Calculated properties

| Crystal | Symmetry | Functional | Result | lab value |
|---|---|---|---|---|
| SbI2Cl | P-1 | r2SCANh | theoretical minimum direct energy gap 3.28 eV; crystal density 3.91 g cm⁻³; energy above the lowest-energy combination of other phases 16 meV atom⁻¹ | - |
| La2Co3Ni7 | P6/mmm | DFT (r2SCAN) | formation energy per atom -0.14 eV atom⁻¹ | - |
| Mn3WO6 | R-3 | r2SCAN+U | V/N 11.9 Å³/atom | volume = 11.96 Å³/atom (diffraction) |
| monoclinic Ba2SnGeO6 | P2_1/c, #14 | DFT (r2SCAN) | magnetic moment per atom 0.00 μB/atom | - |